{"formula": "trigonal MoO8V2", "sg": "P-3m1", "xc": "r2SCAN+D4", "volume [Å³ per atom]": 13.7, "observed": "MoO8V2 (Cmm2): volume = 13.18 Å³/atom (diffraction)"}
{"formula": "rhombohedral AsAuGeTe", "sg": "R3m", "xc": "r2SCAN+rVV10", "volume [Å³ per atom]": 27.0}